First-principles data

| Compound | Space group | Case | Theory | Remark | Result | lab value |
|---|---|---|---|---|---|---|
| NbWS₂Se₂ | P-6m2, no. 187 | - | DFT (LDA) | doubtful: it includes the strain energy of another functional's geometry | ΔH_f -0.92 eV atom⁻¹ | - |
| SnSi₂GeO₈ | Pm, no. 6 | - | SevenNet-0 (machine-learned potential) | - | compression modulus 245 GPa | - |
| L10 NiFe(101) slab | - | 12.3 Å film | DFT-PBE | - | mean density of states in a window of roughly ±0.2 eV centred on E_F 0.819 states/eV per atom; DOS spin polarization near E_F -57.80 %; maximum spin magnetic moment on a single atom 2.822 μB | - |
| PdNiBi₂(11-20) slab | P-3m1, no. 164 | 6.3 Å film | DFT-PBE | - | work function Φ 4.22 eV | - |
| boron nitride | P-6m2, no. 187 | two-dimensional (2D) nanosheet, 3 layers | rev-vdW-DF2 | without LO-TO splitting | highest-frequency Γ mode without LO–TO splitting 1344 cm^-1 | - |
| WMo₂S₆ | Cm, no. 8 | two-dimensional (2D) nanosheet, 2 layers | DFT-HSE06 | - | calculated minimum direct band gap 1.715 eV | - |
| BiSb₃Te₄Se₂ | - | neutral vacancy on the Sb sublattice (V_Sb) (next to 3 Se and 3 Te) in a sheet, 20-atom cell | HSEsol | doubtful | work function Φ 5.64 eV | - |
| rock salt zinc oxide(110) slab | - | 12.1 Å film | DFT-r2SCAN | - | average nearest-neighbor distance 2.066 Å; film thickness (nucleus to nucleus) 10.47 Å; min. internuclear distance 2.025 Å | - |
| CaF2-type nickel disilicide(110) slab | - | 9.5 Å film | PET-OMat-S (machine-learned potential) | - | surface energy γ 1.13 J/m² | - |
| galena (lead sulfide) | Fm-3m, no. 225 | neutral vacancy on the Pb sublattice (V_Pb), 32-atom cell, S-rich | DFT-PBEsol | doubtful: it includes the strain energy of another functional's geometry | E_form 1.65 eV | - |
| KHgAs(11-20) slab | P6₃/mmc, no. 194 | 4.5 Å film | DFT-PBEsol | - | calculated bandgap 1.10 eV | bulk KHgAs (P63/mmc): band gap = 0.14 eV (single crystal, thermal activation fit of resistivity) |
| Pd₂Ni₃(001) slab | C2/m, no. 12 | 10.9 Å film | DFT-PBE | - | surface energy γ 1.79 J/m² | - |
| Ge₄Se₃S | - | two-dimensional (2D) nanosheet | DFT-PBE | - | electron affinity 3.38 eV | - |
| NbWS₃Se | P3m1, no. 156 | Sb incorporated on the W sublattice (Sb_W), 1 in 4 | rev-vdW-DF2 | doubtful: it includes the strain energy of another functional's geometry | ΔE_sub 4.62 eV | - |
| MgCdF4 | Cmmm | neutral F vacancy (4-fold site), under +1.5% of biaxial strain in the (010) plane ({110} on the underlying tetragonal axes), 24-atom cell, from the pure elements | DFT-PBEsol | - | E_form 5.20 eV | - |
| ZrTiSi₂ | Pmn2₁, no. 31 | Ge incorporated on the Si sublattice (Ge_Si) (next to 2 Si, 4 Ti and 3 Zr), 25% Ge | DFT (LDA) | - | mean density of states in a window of roughly ±0.4 eV centred on E_F 0.353 states/eV per atom | - |
| Ti₆CN₅ | P-1, no. 2 | Se incorporated on the N sublattice (Se_N) (site 1 of 3), 1 in 10 | r²SCAN+SOC | doubtful: it includes the strain energy of another functional's geometry | ΔE_sub 4.97 eV | - |
| In₆AlGaP₈ | P1, no. 1 | - | DFT-PBE | - | directional harmonic mean hole mass ⟨1/m_h*⟩⁻¹ 0.187 m₀; energy of mixing ΔE_mix (reference states: In₃GaP₄ and In₃AlP₄, both in space group Cm) 0.230 meV per atom | - |
| Sn₄Ge₃ | C2/m, no. 12 | - | SCAN | - | mean density of states in a window of roughly ±0.2 eV centred on E_F 0.429 states/eV per atom | - |
| In2AlP2Sb | P-3m1 | (11-20) surface, 7.6 Å film | DFT-r2SCAN | - | average nearest-neighbor distance 2.552 Å; film thickness (nucleus to nucleus) 6.680 Å; min. internuclear distance 2.379 Å | - |
| MgZnO₂(100) slab | Pmn2₁, no. 31 | 6.6 Å film | PBE+D3 | - | valence band maximum below the vacuum level 5.87 eV | - |
| Mg3ZnI8 | P-3m1 | - | DFT (LDA) | - | directional harmonic mean hole mass ⟨1/m_h*⟩⁻¹ 0.514 m₀; Hill-averaged shear modulus G_H 14.76 GPa; VRH Young's modulus 37.77 GPa; second-order elastic constant C11 61.39 GPa; second-order elastic constant C12 20.55 GPa; second-order elastic constant C13 15.39 GPa | - |
| Mg₃H₄O₅ | P-3m1, no. 164 | - | PBE+D3(BJ) | - | cell length a 3.090 Å; c 11.88 Å | - |
| InAlPBi(11-20) slab | R3m, no. 160 | 8.6 Å film | DFT-PBEsol | - | valence band maximum below the vacuum level 4.73 eV | - |